First-principles data

Ni6PtFe (P4/mmm, tetragonal)
functional: PBE
total magnetic moment per atom: 0.89 μB/atom

NiCrAs (P-62m, hexagonal), -3.6% biaxial strain in the (0001) plane, other dimensions held
functional: PBE
total magnetic moment per atom: 0.92 μB/atom
expt.: NiCrAs (P-62m): net moment = 0.37 μB/atom (at 4.2 K, from magnetisation, by an Arrott plot, on a polycrystal)

Ni5Pt4Fe2Mn (Pmmm, orthorhombic)
functional: r2SCAN
total magnetic moment per atom: 1.32 μB/atom

Cr2ZrN3 (P-3m1, trigonal)
functional: PBEsol
total magnetic moment per atom: 0.81 μB/atom

Al9Mn2Sc (P6/mmm, hexagonal)
functional: PBE
total magnetic moment per atom: 0.22 μB/atom

MoCr4CAs4 (P3m1, trigonal), on the lattice of W4MoCAs4
functional: PBEsol
total magnetic moment per atom: 0.24 μB/atom

Ni2Pt (I4/mmm, tetragonal)
functional: TPSS
total magnetic moment per atom: 0.57 μB/atom

Co3Ni (P2/m), +1.5% uniaxial strain along [001]
functional: PBEsol
total magnetic moment per atom: 1.37 μB/atom

MnFe2Ni3 (P4/mmm)
functional: PBE
total magnetic moment per atom: 1.47 μB/atom

Ru2Ir2Co (R3m), +3% uniaxial strain along [0001]
functional: BLYP
total magnetic moment per atom: 0.29 μB/atom

ZrTiV2O8 (C222)
functional: r2SCAN
total magnetic moment per atom: 0.17 μB/atom

AlCoTi2 (P4/mmm, tetragonal)
functional: LDA
total magnetic moment per atom: 0.00 μB/atom